Calculated properties

When gadolinium nitride (Fm$\bar{3}$m) (under biaxial strain of -4.5% in the (001) plane) is calculated with GGA-PBEsol, the net magnetization is 3.49 μB/atom. As measured, unstrained GdN (Fm-3m) has a saturation moment per atom of 3.3 μB (0 K).
We ran GGA-PBE on a 2D form of ordered GeS$_{0.5}$Se$_{0.5}$ (in-plane strain: +2%, biaxial) (remark: doubtful) and found that its ionisation energy is 4.66 eV.
We ran PBEsol0 on ordered LiCl$_{0.8}$Br$_{0.2}$ (I4/mmm) and found that its computed minimum direct band gap is 7.958 eV.
We ran GGA-PBEsol on In$_4$P$_2$AsSb (P$\bar{4}$m2) (under biaxial strain of +0.75% in the (001) plane) and found that its strain perpendicular to the (001) plane is -0.836 %.
We ran r²SCAN on NbVCN (R3m) and found that its mean density of states in a window of roughly ±0.2 eV centred on E$_F$ is 0.416 states/eV per atom and its average v$_F$ is 4.670 10⁵ m/s.
When NiCo$_2$Si$_6$ (P$\bar{3}$m1) is calculated with r²SCAN, the mean density of states in a window of roughly ±0.2 eV centred on E$_F$ is 0.206 states/eV per atom.
We ran PET-OMat-S (machine-learned potential) on GaMnGe (P4/nmm) (under biaxial strain of +1% in the (100) plane) and found that its cell volume per atom is 15.3 A^3/atom.
We ran PET-OMat-S (machine-learned potential) on WGeSi$_2$O$_8$ (C2/m) (+1% axial strain in the [010] direction) and found that its strain energy is 1.163 meV atom⁻¹ and its applied uniaxial stress (σ > 0 for tension) is 3.942 GPa.
When antifluorite potassium selenide (Fm$\bar{3}$m) (lattice fixed to that of K$_2$S) is calculated with GGA-PBE, the avg. NN distance r$_{NN}$ is 3.220 Å and the Se-site bond length averaged over the 8 nearest neighbours is 3.220 Å.
We ran PET-MAD-S 1.6 (machine-learned potential) on TiPdZn2 (Fm-3m) (+0.8% uniaxial strain along [110]) and found that its cell volume per atom is 14.3 A^3/atom.
When Cu$_2$Ni (Fm$\bar{3}$m) is calculated with GGA-PBE (remark: without LO-TO splitting), the highest optical phonon frequency at Γ is 253 cm^-1.
When W$_2$MgCaSe$_8$ (I$\bar{4}$) is calculated with PET-OMAD-S (machine-learned potential) (remark: without LO-TO splitting), the highest optical phonon frequency at Γ is 309 cm^-1.
We ran r²SCAN on MoReO$_6$ (Imma) (at p = 4.5 GPa) and found that its lattice parameter a is 7.473 Å, its lattice parameter b is 7.464 Å, its unit-cell edge length c is 7.632 Å, its density is 5.900 g cm⁻³ and its avg. NN distance r$_{NN}$ is 1.819 Å.
We ran GGA-PBEsol on Be$_2$KBO$_3$F$_2$ (R32) and found that its harmonic mean of the directional hole effective masses is 2.676 m0.
When rhodium monotelluride (P6$_3$mc) is calculated with GGA-PBEsol, the cell volume per atom is 22.6 A^3/atom. Experimentally, RhTe (P63/mmc) has a volume of 19.51 Å³/atom (diffraction).
We ran PET-OMAD-S (machine-learned potential) on AlGa$_2$BN$_4$ (P3m1) and found that its lowest zone-center optical phonon frequency (negative if imaginary) is 112.0 cm^-1.
We ran PBE+U on Bi3Fe2CoO9 (C2/m) and found that its net magnetization is 0.00 μB/atom.
When rock-salt TaC (Fm-3m) (-3% biaxial strain in the (001) plane) is calculated with r2SCAN+rVV10, the cell volume per atom is 10.5 A^3/atom. In the lab, unstrained TaC (Fm-3m) shows a volume of 11.04 Å³/atom (diffraction).
We ran TPSS on cadmium indium sulfide (Aem2) (remark: doubtful: it includes the strain energy of another functional's geometry) and found that its energy relative to the I$\bar{4}$ ordering is 13.98 meV atom⁻¹.
We ran GGA-PBEsol on a 2D form of WSeTe (in-plane strain: +3%, biaxial) and found that its strain energy is 22.50 meV atom⁻¹ and its average in-plane stress (tensile positive) is 3.475 N/m.
We ran GGA-PBEsol on VTiO$_4$ (I$\bar{4}$m2) (relaxed from the Pmn2_1 phase) and found that its computed E$_g$ is 0.00 eV.
When Sn$_3$GeSi$_2$N$_8$ (C2) is calculated with GGA-PBE, the conduction-band effective mass is 0.19 m0.
When Ni$_3$Ir$_2$RuSi$_3$ (Amm2) is calculated with SevenNet-l3i5 (machine-learned potential) (remark: without LO-TO splitting), the highest optical phonon frequency at Γ is 416 cm^-1.
When a 2D form of ordered Mo$_{0.25}$W$_{0.75}$S$_2$ is calculated with GGA-PBEsol, the harmonic mean of the directional hole effective masses is 0.447 m0.